Calculated properties

Within r2SCAN+rVV10, Rb2NaYBr6 (space group Fm-3m) is found to have a theoretical Eg of 4.71 eV. Within HSE06 hybrid DFT, gadolinium oxide fluoride (GdOF) (space group Pnma, orthorhombic) is found to have a theoretical Eg of 6.90 eV. anhydrite II (anhydrous calcium sulfate) was studied in HSE06 hybrid DFT, where its theoretical Eg equals 8.04 eV. PbHg2CdF6 (space group P4/nmm) was studied in G0W0 with spin-orbit coupling, where its theoretical Eg equals 4.01 eV. Within DD-r2SCANH, CaMgF4 (space group I41/a, tetragonal) is found to have a theoretical Eg of 13.06 eV. Within HSE06 hybrid DFT, OsAsP (space group Pmn21) is found to have a theoretical Eg of 1.15 eV. YSb3F12 (space group R3m, rhombohedral) was studied in r2SCAN+D3, where its theoretical Eg equals 5.69 eV. Ba2LaAuO6 (space group C2/m) was studied in HSE06 hybrid DFT, where its theoretical Eg equals 3.38 eV. Na4TlI5 (space group I4/m, tetragonal) was studied in r2SCAN+rVV10, where its theoretical Eg equals 3.45 eV. gallium monosulfide (GaS) (space group Pnnm, orthorhombic) was studied in HSE06 hybrid DFT, where its theoretical Eg equals 2.65 eV. In the lab, GaS (beta polytype, hexagonal, P63/mmc) shows a band gap of 2.59 eV (77 K). BiAlCl6 (space group P21, monoclinic) was studied in HSE06 hybrid DFT, where its theoretical Eg equals 4.68 eV. Within r2SCAN+rVV10, Cs2PtKr (space group Fm-3m) is found to have a theoretical Eg of 1.79 eV. Cu2PdCl4 (space group Cmce) was studied in HSE06 hybrid DFT, where its theoretical Eg equals 1.74 eV. Within GW (G0W0@HSE06), BaBiSe2F (space group P4/nmm) is found to have a theoretical Eg of 1.33 eV. Na2MgF4 (space group Pbam, orthorhombic) was studied in HSE06 hybrid DFT, where its theoretical Eg equals 8.84 eV. TlMo3Te3 (space group P63/m, hexagonal) was studied in HSE06 hybrid DFT, where its theoretical Eg equals 0.00 eV. Within HSE06 hybrid DFT, AgBiOI2 (space group P21/m, monoclinic) is found to have a theoretical Eg of 1.39 eV. Within GGA-PBE, AlTiO3 (space group R32, rhombohedral) is found to have a theoretical Eg of 0.00 eV. Within GGA-PBE, NaLa(CO3)2 (space group Pmc21, orthorhombic) is found to have a theoretical Eg of 3.95 eV. Within GGA-PBE, permanganate of potash (KMnO4) (space group I-42m, tetragonal) is found to have a theoretical Eg of 1.95 eV. MgHPO4 (space group P21, monoclinic) was studied in r2SCAN meta-GGA, where its theoretical Eg equals 6.44 eV. LiMg2AgC6 (space group P1, triclinic) was studied in r2SCAN meta-GGA, where its theoretical Eg equals 2.49 eV. CsYCdSe3 (space group Cmcm, orthorhombic) was studied in HSEsol, where its theoretical Eg equals 3.07 eV. Experimentally, it has an optical gap of 2.54 eV (for light along the 11.1 Å axis, at an unstated temperature, by optical absorption, on a single crystal). Within r2SCAN+rVV10, Ta2CS2 (space group P3m1) is found to have a theoretical Eg of 0.00 eV. Ba2YNbO6 (space group Fm-3m) was studied in r2SCANh, where its theoretical Eg equals 4.38 eV. In the lab, it shows a band gap of 3.8 eV (powder, diffuse reflectance). Within DD-r2SCANH, AlPO4 (space group P-421c) is found to have a theoretical Eg of 11.27 eV. Measurements on AlPO4 (phase not stated) find an optical gap of 8.1 eV. Within r2SCAN meta-GGA, Ti5O7Cl6 (space group C2, monoclinic) is found to have a theoretical Eg of 3.52 eV. NaLi2AlF6 (space group R3) was studied in DD-r2SCANH, where its theoretical Eg equals 14.65 eV. CsY2CuSe4 (space group Cmcm, orthorhombic) was studied in HSE06 hybrid DFT, where its theoretical Eg equals 1.74 eV. LuOF (space group F-43m) was studied in DD-r2SCANH with spin-orbit coupling, where its theoretical Eg equals 8.77 eV. Within HSE06 hybrid DFT, LiGe2N3 (space group Cmc21) is found to have a theoretical Eg of 4.43 eV. As measured, LiGe2N3 (Cmc21) has an optical gap of 3.9 eV (at room temperature, by diffuse reflectance, on a powder). Within r2SCANh, SrZnOSe (space group P63mc) is found to have a theoretical Eg of 3.27 eV.